Q: What does GGA-PBE give for theta-tantalum nitride?
A: The bulk modulus is 338 GPa.
In the lab, it shows a bulk modulus of 351 GPa (powder, in situ high-pressure X-ray diffraction).